DFT results

Ga₄Al₄P₅As₃ (space group Pmm2) by GFN1-xTB (tight binding) -> K_0 58 GPa
cubic quadruple perovskite LaMn₇O₁₂ by DFT (r2SCAN) (remark: doubtful: it includes the strain energy of another functional's geometry) -> formation enthalpy -2.36 eV/atom
MgCoAu₂B (space group P4/mmm) by PET-OMat-S (machine-learned potential) -> volume 14.7 A^3/atom
BaCdCu₄O₆ (space group Pmm2) by rMS-RPBEl -> electronic density of states near the Fermi level (within about 0.4 eV) 0.295 states/eV per atom
CsKMoOF₅ (space group Imm2), -2% biaxial strain in the (010) plane by hybrid DFT (HSE06) -> computed band-gap energy 3.39 eV
LiCaLuF₆ (space group P3), +1.6% uniaxial strain along [1-100] by DFT (PBEsol) (remark: doubtful) -> hole effective mass (harmonic mean over directions) 8.851 m₀
VRu (space group Imma) by DFT (r2SCAN) -> volume 13.4 A^3/atom; vs expt.: VRu (Pm-3m): volume = 13.37 Å³/atom (diffraction)
C₄OS₅ (space group Pc), at 2 GPa by HSE06+D3 -> electron band mass 1.35 m₀